First-principles data

Compound & Symmetry & Functional & Atomic volume [Å³ per atom] & measured \\
\hline
RbK2LaCl6 & R3 & r²SCAN+rVV10 & 34.9 & - \\
hexagonal Al$_{6}$Sc$_{2}$Y & P6/mmm, hexagonal & r2SCAN & 19.1 & - \\
Rb2In2(Te4O10)(TeO3)2 & P-1 & r2SCAN & 17.8 & volume 17.27 Å³/atom (298 K, diffraction) \\
trigonal CoF$_{6}$RbSb & P3, trigonal & r²SCAN+U & 17.1 & - \\
orthorhombic NiTaTi & Fmmm, orthorhombic & r2SCAN & 15.0 & - \\
Ca2Fe2N3 & C2/m & r2SCAN & 13.2 & - \\
Ca2MgRuO6 & C2/m & r2SCAN & 11.4 & - \\
rhombohedral Au$_{6}$SnZn$_{12}$ & R-3m, rhombohedral & r2SCAN & 17.3 & - \\
hexagonal AgAuLa & P-6m2, hexagonal & r2SCAN & 24.5 & - \\
Ta4Nb4Pd & I4/mmm & r2SCAN & 17.6 & - \\
trigonal Bi$_{2}$S$_{8}$Sn$_{5}$ & P-3m1, trigonal & r²SCAN+rVV10 & 24.8 & - \\
hexagonal Al$_{3}$CuPt$_{2}$Zr$_{3}$ & P-62m, hexagonal & r2SCAN & 17.4 & - \\
CsKNa2I4 & P2/m & r²SCAN+rVV10 & 40.7 & - \\
monoclinic Cl$_{8}$Tl$_{5}$Y & C2, monoclinic & r²SCAN+rVV10 & 29.4 & - \\
cubic Ga$_{2}$IrRh & Fm-3m, cubic & r2SCAN & 13.7 & - \\
monoclinic Na$_{3}$Sr$_{2}$Te$_{6}$U & C2/m, monoclinic & r²SCAN+rVV10 & 33.5 & - \\
monoclinic Ag$_{4}$Au$_{2}$La$_{3}$ & C2/m, monoclinic & r2SCAN & 24.5 & - \\
monoclinic Cs$_{3}$LiPa$_{2}$Se$_{6}$ & C2/m, monoclinic & r²SCAN+rVV10 & 32.8 & - \\
rhombohedral BaCu$_{2}$Zn & R3m, rhombohedral & r2SCAN & 22.4 & - \\
monoclinic BiF$_{7}$Tl$_{4}$ & C2/m, monoclinic & r²SCAN+rVV10 & 20.4 & - \\
monoclinic Cu$_{2}$Mg$_{8}$Pd & C2/m, monoclinic & r2SCAN & 18.5 & - \\
monoclinic InMg$_{8}$Pd$_{2}$ & C2/m, monoclinic & r2SCAN & 21.2 & - \\
monoclinic Ca$_{2}$MgO$_{6}$Rh & C2/m, monoclinic & r2SCAN & 11.4 & - \\
monoclinic CrFFeO$_{4}$ & C2/c, monoclinic & r²SCAN+U & 13.2 & - \\